crystal  space group  case  theory  result  measured
MnSe2  Pa-3, No. 205  -  SCAN  electronic DOS in a window of about ±0.4 eV centered on the Fermi energy 0.536 states/eV per atom; DOS spin polarization near EF -9.10 %; largest on-site spin moment 3.282 μ_B  MnSe2 (pyrite, Pa-3): ordered moment = 5 μB (for Mn)
AgScV2O6  P4/mmm  -  PBEsol  electronic DOS in a window of about ±0.2 eV centered on the Fermi energy 0.384 states/eV per atom; DOS spin polarization near EF 51.53 %  -
GaAlO3  R-3, No. 148  +1.2% biaxial strain in the (10-10) plane  PBE  calculated bandgap energy 3.53 eV  GaAlO3 (alloy, R-3c): band gap = 6.45 eV (film, XPS energy-loss onset)
BaSnHf2O6  Amm2  +1% uniaxial strain along [100]  PBE  cell volume per atom 14.9 Å³/atom  -